DFT results

- Mn<sub>2</sub>AlGaN in P4/mmm, keeping the Mn<sub>2</sub>RuGaN lattice: hybrid DFT (HSE06) largest local magnetic moment (spin contribution) 3.569 μB
- NiGeO<sub>3</sub> in R32, R32 atomic arrangement with 75% mixed pairs: DFT (PBEsol) largest local magnetic moment (spin contribution) 1.551 μB, total energy with respect to the R-3 configuration with 25% unlike-atom pairs 21.19 meV/atom
- Cr<sub>4</sub>InTe<sub>8</sub> in F-43m, AFM ↑↑↓↓: HSE12s largest local magnetic moment (spin contribution) 3.310 μB
- MnNiV2O7 in C2, -4.5% uniaxial strain along [001], other dimensions held: DFT (r2SCAN) (remark: not the ground state) largest local magnetic moment (spin contribution) 4.084 μB, axial stress under uniaxial loading (tensile positive) -9.856 GPa
- Cs2MnF5 in P4/mmm, +0.5% biaxial strain in the (001) plane: DFT (LDA) (remark: not the ground state) largest local magnetic moment (spin contribution) 3.545 μB, MAE (positive for easy axis) 0.170 meV/atom, uniaxial magnetocrystalline anisotropy constant K<sub>u</sub> (positive for easy axis) 1.383 MJ/m³, orbital magnetic moment of the most magnetic element -0.024 μB, total energy per atom referenced to zero strain 0.110 meV/atom, average in-plane stress (σ<sub>xx</sub> + σ<sub>yy</sub>)/2 (tensile > 0) 0.206 GPa
- MgCoO<sub>2</sub> in Pmmm: DFT (PBEsol) largest local magnetic moment (spin contribution) 2.316 μB
- rhombohedral lanthanum ferrite, uniaxial strain ∥ [11-20]: +1%: DFT (PBEsol) largest local magnetic moment (spin contribution) 2.429 μB; vs experimental value: unstrained LaFeO3 (orthorhombic perovskite, Pnma): ordered moment = 3.9 μB (for Fe)
- VSnPtSe<sub>6</sub> in Cm, ferromagnetic: HSE06+D3(BJ) largest local magnetic moment (spin contribution) 1.840 μB
- Cd<sub>3</sub>Dy in I4/mmm: v2-sregTM (remark: doubtful: the cells may differ in a second way, such as a distortion that only some of them made, so their differences needn't come from the stated change) largest local magnetic moment (spin contribution) 4.600 μB
- AlNiO<sub>3</sub> in R3c, keeping the TiNiO<sub>3</sub> lattice: hybrid DFT (HSE06) largest local magnetic moment (spin contribution) 1.304 μB
- Lu<sub>2</sub>CrAlO<sub>6</sub> in P4/mmm: WC+U (remark: not the ground state) largest local magnetic moment (spin contribution) 2.510 μB
- WMnBa2O6 in I4/mmm: DFT (PBEsol) (remark: not the ground state) largest local magnetic moment (spin contribution) 4.316 μB; vs experimental value: WMnBa2O6 (cubic double perovskite, Fm-3m): ordered moment = 4.5 μB (for Mn, 2 K, neutron powder diffraction)
- D03-ordered triiron aluminide: hybrid DFT (HSE06) (remark: doubtful: the run may have ended in a false, metastable or unconverged electronic or spin state) largest local magnetic moment (spin contribution) 2.974 μB; vs experimental value: ordered moment = 1.5 μB (for Fe)
- NbCo<sub>3</sub>Si<sub>2</sub> in P4/mmm: DFT (LDA) (remark: doubtful: the smearing may have much effect on the result) largest local magnetic moment (spin contribution) 0.000 μB
- Ba<sub>2</sub>VInAl<sub>2</sub>S<sub>8</sub> in P-42m: MS0 largest local magnetic moment (spin contribution) 1.873 μB
- KRuO3 in P21/c, -0.5% biaxial strain in the (001) plane: DFT (r2SCAN) largest local magnetic moment (spin contribution) 0.494 μB, total energy per atom referenced to zero strain 0.159 meV/atom, average in-plane stress (σ<sub>xx</sub> + σ<sub>yy</sub>)/2 (tensile > 0) -0.249 GPa
- HgCr2O4 in I41/amd, -2% biaxial strain in the (100) plane: DFT (r2SCAN) largest local magnetic moment (spin contribution) 2.417 μB, average in-plane stress (σ<sub>xx</sub> + σ<sub>yy</sub>)/2 (tensile > 0) -4.833 GPa; vs experimental value: HgCr2O4 (Fd-3m): ordered moment = 1.74 μB (for Cr, assuming a single magnetic phase, at a low temperature, by neutron diffraction, on a polycrystal)
- C<sub>14</sub>H<sub>24</sub>N<sub>2</sub>NiO<sub>15</sub>P<sub>4</sub> in C2/c: DFT (LDA) largest local magnetic moment (spin contribution) 1.523 μB
- Sr<sub>2</sub>CoB<sub>2</sub>O<sub>6</sub> in C2/m, under biaxial strain of +3% in the (001) plane: DFT (r2SCAN) largest local magnetic moment (spin contribution) 2.700 μB
- TiVO<sub>4</sub> in C2/m: DFT (r2SCAN) largest local magnetic moment (spin contribution) 0.978 μB
- beta-oxygen: TPSS largest local magnetic moment (spin contribution) 0.801 μB
- BaTi<sub>2</sub>GaO<sub>6</sub> in Cm: DFT (r2SCAN) largest local magnetic moment (spin contribution) 0.726 μB
- Er<sub>2</sub>CF<sub>2</sub> in P-3m1: B1WC largest local magnetic moment (spin contribution) 2.922 μB
- CsTmS2 in R-3m, +2% biaxial strain in the (0001) plane, other dimensions held: r2SCANh largest local magnetic moment (spin contribution) 1.819 μB